Task: estimate the optB88-vdW result for K2TaNbO6 [P4/mmm, No. 123].
Answer: V/N 13 Å³/atom

Task: estimate the RPBE result for BaCa2PbSe [P4/mmm, No. 123].
Answer: DOS within ~0.2 eV of E_F 0.243 states/eV per atom, Voigt–Reuss–Hill shear modulus 15.41 GPa, E_Hill 38.42 GPa, elastic modulus C11 61.65 GPa, elastic modulus C12 11.45 GPa and elastic modulus C13 4.88 GPa

Q: What does WC give for V3Pb [P63/mmc] (+1% biaxial strain in the (0001) plane)?
A: The DOS within ~0.2 eV of E_F is 1.342 states/eV per atom.

Task: estimate the r²SCAN result for wolframite-type ScTaO4 (+1.5% uniaxial deformation along [001]).
Answer: a 4.783 Å, b 5.691 Å, c 5.202 Å, crystal density 6.801 g/cm^3, avg. NN distance r_NN 1.962 Å and shortest O–neighbor distance in the first coordination shell 1.898 Å

Task: estimate the r²SCAN result for WMoO5 [I4mm, No. 107].
Answer: DOS within ~0.2 eV of E_F 0.385 states/eV per atom

Task: estimate the SevenNet-l3i5 (machine-learned potential) result for LiCoF4 [P21/c, No. 14] (+2% uniaxial deformation along [010]).
Answer: V/N 11 Å³/atom
When unstrained LiCoF4 (P21/c) is measured, the volume is 10.65 Å³/atom (diffraction).

Task: estimate the Stillinger-Weber (force field) result for a free-standing 2D crystal of MoW3Se6Te2 (+2% in-plane uniaxial strain perpendicular to the shortest lattice vector).
Answer: strain energy E_s 4.385 meV per atom and 2D uniaxial stress σ (positive in tension) 2.140 N/m

Q: What does GGA-PBE give for Ge3Si3N8 [Pm, No. 6] (ε_biax = -1.6% in the (001) plane)?
A: The calculated minimum direct band gap is 3.264 eV.

Q: What does GGA-PBEsol give for RuFe2Pd [P4/mmm] (-0.8% uniaxial strain along [100]) (remark: doubtful)?
A: The V/N is 13 Å³/atom.

Task: estimate the GGA-PBEsol result for PbFCl-type YOCl.
Answer: conduction-band effective mass 0.52 m₀

Q: What does AM05 give for GaAl2BN4 [Pm, No. 6]?
A: The calculated E_g is 3.3 eV.

Task: estimate the GGA-PBE result for Fe2Co3Pt3 [P-4m2, No. 115].
Answer: heat of formation -0.1 eV/atom

Q: What does GGA-PBE give for B2 RbF?
A: The ε(0) is 14.
Measurements on RbF (Fm-3m) find a static permittivity of 6.48 (293 K).

Task: estimate the GGA-PBEsol result for TaSi4C5 [R3m, No. 160].
Answer: V/N 11 Å³/atom

Q: What does GGA-PBEsol give for TiWIrCu [P4mm, No. 99]?
A: The crystal density is 14.30 g/cm^3, the avg. NN distance r_NN is 2.581 Å, the a is 3.062 Å, the c is 6.035 Å and the average nearest-neighbor distance at the 14-coordinate Ir site is 2.794 Å.

Task: estimate the GLLB-SC result for PbFCl-type ZrOS (ε_biax = -2.4% in the (110) plane).
Answer: conduction-band effective mass 0.40 m₀